Calculated properties

We ran PBEsol on ordered Sc0.5In0.5N (space group No. 166) (remark: doubtful) and found that its harmonic average of the effective mass of holes over crystal directions is 0.410 m_e. When MnHgSeTe (space group No. 156) is calculated with LDA (remark: doubtful: so small a gap may close between the k-points), the computed band gap is 0.02 eV. We ran PBE on PrCoPd (space group Cmcm) (remark: 4f levels left out) and found that its computed k-mesh bandgap (can be wider than the actual bandgap, values under 0.1 eV given as 0) is 0.00 eV. When SnSSe (space group No. 24) is calculated with PBE+D3(BJ), the ΔE relative to Cc is 1.08 meV atom⁻¹. When a free-standing 2D crystal of vanadium ditelluride (uniaxial strain of +2.25% in the sheet plane, transverse to the shortest primitive vector, no Poisson relaxation) is calculated with PBE, the computed band gap is 0.00 eV. When VTa4C5 (space group No. 12) is calculated with MACE-MPA-0 (machine-learned potential), the Hill-averaged shear modulus GH is 202.2 GPa, the VRH-averaged elastic modulus E is 507.1 GPa, the Voigt-Reuss-Hill Poisson ratio ν_VRH is 0.254, the aggregate compressional wave velocity VP is 6.918 km s⁻¹, the polycrystalline transverse sound velocity is 3.972 km s⁻¹ and the Debye temperature ΘD from the average sound velocity is 593.9 K. We ran r2SCAN on Cu2CN2 (space group No. 139) ((100) in-plane biaxial strain of -1.5%) and found that its frequency of the lowest Γ-point optical mode (negative values denote imaginary frequencies) is 61.39 1/cm. When YScGaN3 (space group P3m1) is calculated with PBE, the frequency of the lowest Γ-point optical mode (negative values denote imaginary frequencies) is 82.04 1/cm and the mean high-frequency relative permittivity is 9.693. We ran PBEsol on ordered InGa0.5Al0.5O3 (space group No. 187) and found that its ΔHf is -2.10 eV atom⁻¹. When Ga3As2Sb (space group No. 44) ((001) in-plane biaxial strain of -0.75%) is calculated with PET-OMat-S (machine-learned potential), the E_strained − E_unstrained is 0.886 meV atom⁻¹ and the average of the two in-plane principal stresses (tension taken as positive) is -0.724 GPa. When ordered In0.5Ga0.5AlS3 (space group No. 6) is calculated with PBE0@PBE, the computed direct gap Eg,dir is 3.309 eV. We ran LDA on Ni3Fe3Se8 (space group No. 12) ((001) in-plane biaxial strain of -1.5%) and found that its maximum distance from Se to its first-shell neighbors is 2.459 angstrom and its ε⊥ (normal to the (001) plane) is 1.186 %. We ran PBE on InNi4Mn2Sb (space group No. 166) ((0001) in-plane biaxial strain of -0.5%) and found that its net magnetization is 1.04 μB/atom. We ran PBE on AlIn5P6 (space group No. 8) and found that its ΔHf is -0.30 eV atom⁻¹. When NbVCB (space group No. 160) is calculated with PET-OMAD-S (machine-learned potential) (remark: without LO-TO splitting), the ω_max(Γ) is 699 1/cm. We ran PET-OMat-S (machine-learned potential) on AlRuTaTi (space group No. 99) and found that its elastic constant C44 is 80.12 GPa, its Voigt-Reuss-Hill Poisson ratio ν_VRH is 0.317, its aggregate compressional wave velocity VP is 5.102 km s⁻¹, its polycrystalline transverse sound velocity is 2.642 km s⁻¹ and its Debye temperature ΘD from the average sound velocity is 349.4 K. When AgMo (space group No. 65) ((001) in-plane biaxial strain of -1.6%) is calculated with PET-OMat-S (machine-learned potential), the volume per atom is 16.1 Å^3/atom. When W2Mo2S7Se (space group Cm) is calculated with MACE-MPA-0+D3(BJ) (machine-learned potential), the bulk modulus B is 71 GPa. We ran vdW-DF on Ag2WZrS4 (space group No. 156) and found that its volume per atom is 20.5 Å^3/atom. When ordered AlP0.5As0.5 (space group No. 160) (biaxially strained by +3.6% in the (0001) plane, cell otherwise fixed) is calculated with GW (G₀W₀@PBE), the computed direct gap Eg,dir is 2.445 eV. When tetragonal bismuth ferrite (biaxially strained by +3% in the (001) plane, cell otherwise fixed) is calculated with rev-vdW-DF2, the highest spin magnetic moment among all atomic sites is 3.719 μB, the E_strained − E_unstrained is 17.85 meV atom⁻¹ and the average of the two in-plane principal stresses (tension taken as positive) is 7.120 GPa. Measurements on unstrained BiFeO3 (rhombohedrally distorted perovskite, R3c) find an ordered moment of 4.11 μB (single crystal, for Fe). When ordered In0.625Sc0.375N (space group No. 16) is calculated with PBEsol, the volume per atom is 15.0 Å^3/atom. When ordered CdS0.875Se0.125 (space group No. 156) is calculated with PBE0@PBE, the computed direct gap Eg,dir is 2.469 eV. We ran r2SCAN on D022 Pd3Nb (space group No. 139) ((100) in-plane biaxial strain of -1.2%) and found that its near-Fermi-level density of states (DOS, window half-width ≈ 0.2 eV) is 0.450 states/eV per atom, its average Fermi velocity is 4.761 10⁵ m/s, its E_strained − E_unstrained is 3.620 meV atom⁻¹ and its average of the two in-plane principal stresses (tension taken as positive) is -3.189 GPa.